Within LDA, a nanosheet of Ge₂Sc₂Se₅ in P3̄m1 (2-layer slab) is found to have an ionization potential of 6.00 eV.

Within r²SCAN, Hg at the Ga position (site 2 of 2) in Ga₂In₂As₃Sb in R3m (substituted fraction x = 1/8) (remark: doubtful: it includes the strain energy of another functional's geometry) is found to have a substitutional energy of 1.09 eV.

Sc₂BaB₂O₇ in R32 was studied in GGA-PBE, where its elastic modulus C44 equals 7.92 GPa, its highest Γ-point phonon frequency of the simulation cell equals 1192 1/cm, its isotropic Poisson ratio (VRH) equals 0.388, its speed of sound (longitudinal, polycrystalline) equals 5.743 km s⁻¹, its polycrystalline transverse sound velocity equals 2.461 km s⁻¹ and its Debye temperature from elastic constants equals 315.5 K.

a (100)-oriented Nb₄CN₂ surface in I4/mmm (t_film = 6.6 Å) was studied in r²SCAN, where its average DOS within approximately ±0.2 eV of the Fermi level equals 0.542 states/eV per atom.

Within r²SCAN, rock-salt titanium nitride in Fm3̄m is found to have a mean atomic volume of 9.5 Å^3/atom. Experimentally, it has a volume of 9.51 Å³/atom (diffraction).

A (001) slab of yttrium nitride (roughly 7 Å in thickness, outermost Y sites occupied by In) was studied in LDA (remark: doubtful), where its average DOS within approximately ±0.2 eV of the Fermi level equals 0.316 states/eV per atom.

Within LDA, P at the Si position (site 2 of 3) in Sn₃Ge₄Si₃ in Cm (substituted fraction x = 1/9) (remark: doubtful: it includes the strain energy of another functional's geometry) is found to have a substitutional energy of -0.04 eV.

a (112̄0)-oriented MoNbN₂ surface in P6̄m2 (t_film = 7.2 Å) was studied in GGA-PBE, where its work function Φ equals 3.85 eV.

Within HSE06@PBE, a (100)-oriented zirconia surface in P4₂/nmc (t_film = 5.4 Å) is found to have an ionization potential of 5.87 eV.

Within GGA-PBEsol, a (110)-oriented zinc-blende aluminum arsenide surface (t_film = 10.1 Å) is found to have a calculated bandgap energy of 0.73 eV. Experimentally, bulk AlAs (F-43m) has a band gap of 2.17 eV (indirect, approximate).

tungsten dichloride dioxide in Pmc2₁ was studied in r²SCAN (remark: doubtful: it includes the strain energy of another functional's geometry), where its ΔEf equals -1.79 eV per atom. As measured, WO2Cl2 (phase not stated) has a formation enthalpy of -780 kJ/mol (298 K).

As at the Si position (site 1 of 3) in SnGe₆Si₃ in Cm (substituted fraction x = 1/9) was studied in LDA (remark: doubtful: it includes the strain energy of another functional's geometry), where its substitutional energy equals 0.58 eV.